Simulation summary

r2SCAN+rVV10 run on elemental silver (Ag) finished: bulk modulus B = 114 GPa; vs expt.: bulk modulus 103.6 GPa (fcc, 298 K)
Stillinger-Weber (force field) run on trigonal HgCd2S2Te (P3m1, No. 156) finished: bulk modulus B = 55 GPa
rev-vdW-DF2 run on L1₂-ordered Pt3Ag finished: bulk modulus B = 218 GPa
SevenNet-0 (machine-learned potential) run on orthorhombic titanium orthosilicate (TiSiO4) (Cmmm, No. 65) finished: bulk modulus B = 240 GPa
SevenNet-0 (machine-learned potential) run on trigonal copper aluminum telluride (CuAlTe2) (P3m1, No. 156) finished: bulk modulus B = 48 GPa
PET-OMat-S (machine-learned potential) run on monoclinic AlGa3B2AsSb5 (Cm, No. 8) finished: bulk modulus B = 57 GPa
GGA-PBEsol run on trigonal Ag-Cu-In compound Ag2CuIn (P3m1, No. 156) finished: bulk modulus B = 100 GPa
EAM (force field) run on rhombohedral Ag-Cu-Al compound AgCuAl2 (R3m, No. 160) finished: bulk modulus B = 110 GPa
GGA-PBEsol run on rhombohedral Hf2CO (R-3m, No. 166) finished: bulk modulus B = 225 GPa
PET-OMat-S (machine-learned potential) run on Al6AsP2Sb3 (Cm) finished: bulk modulus B = 58 GPa
MACE-MPA-0 (machine-learned potential) run on monoclinic SnSi2Ge3 (Cm, No. 8) finished: bulk modulus B = 64 GPa
GGA-PBEsol run on tetragonal STO (SrTiO3) (P4/mbm, No. 127) finished: bulk modulus B = 185 GPa; vs expt.: SrTiO3 (Pm-3m): bulk modulus 179 GPa
GGA-PBE run on monoclinic In2PSb (Cm, No. 8) finished: bulk modulus B = 46 GPa
PET-OMAD-S (machine-learned potential) run on AlIn3Ga2Sb6 (P1) finished: bulk modulus B = 45 GPa
GGA-PBE run on rhombohedral aluminum indium oxide (AlInO3) (R3c, No. 161) finished: bulk modulus B = 168 GPa
PET-OMat-S (machine-learned potential) run on orthorhombic Mg6SiGe2 (Immm, No. 71) finished: bulk modulus B = 57 GPa
GGA-PBE run on L10 PtPd finished: bulk modulus B = 210 GPa
PET-OMat-S (machine-learned potential) run on In3Al2GaN6 (C2/m) finished: bulk modulus B = 189 GPa
SevenNet-l3i5 (machine-learned potential) run on K2MgH2F2 (I4/mmm) finished: bulk modulus B = 24 GPa
GGA-PBEsol run on Al3GaSbAs3 (R3m) finished: bulk modulus B = 66 GPa
PET-OMAD-S (machine-learned potential) run on orthorhombic titanium tantalum silicide (TiTa2Si6) (C222, No. 21) finished: bulk modulus B = 165 GPa
SevenNet-l3i5 (machine-learned potential) run on monoclinic cobalt gallium arsenide (Co2GaAs) (P21, No. 4) finished: bulk modulus B = 153 GPa
PET-OMat-S (machine-learned potential) run on orthorhombic SnC3Si8 (C222, No. 21) finished: bulk modulus B = 117 GPa
MACE-MPA-0 (machine-learned potential) run on monoclinic hafnium germanate (HfGeO4) (C2/m, No. 12) finished: bulk modulus B = 141 GPa; vs expt.: HfGeO4 (I41/a): bulk modulus 242 GPa (high-pressure angle-dispersive powder X-ray diffraction)